Calculations on RbCaAs [P4/nmm] with r²SCANh yield a V/N of 35.0 Å³/atom.

Calculations on NbSe2Br2 [C2/m, No. 12] with r²SCAN+rVV10 yield a V/N of 25.7 Å³/atom. When NbSe2Br2 (C2/m) is measured, the volume is 25.58 Å³/atom (293 K, diffraction).

With PBE, we obtain for Li6Rh3Si [P-6m2, No. 187] a V/N of 15.2 Å³/atom.

Calculations on CuCrF6 [P2_1/m, No. 11] with r²SCAN+U yield a V/N of 11.5 Å³/atom.

Calculations on LiAcSiS4 [P3_1, No. 144] with HSEsol yield a V/N of 22.5 Å³/atom.

With HSE06, we obtain for double perovskite Sr2MgWO6 [I4/m, No. 87] a V/N of 12.3 Å³/atom.

With HSE06, we obtain for LaO(OH) [Pca2_1, No. 29] a V/N of 12.9 Å³/atom.

With PBE, we obtain for Hf3Rh2IrBi3 [I-4m2] a V/N of 22.2 Å³/atom.

With PBE, we obtain for AlOF [Pmn2_1, No. 31] a V/N of 11.0 Å³/atom.

Calculations on KPdCrF6 [Imma, No. 74] with r²SCAN+U yield a V/N of 15.4 Å³/atom.

Calculations on Ti3SnB4 [Pmmm, No. 47] (no spin) with r2SCAN yield a V/N of 12.2 Å³/atom.

Calculations on K2NaIF2 [P4/mmm, No. 123] with r2SCAN yield a V/N of 23.1 Å³/atom.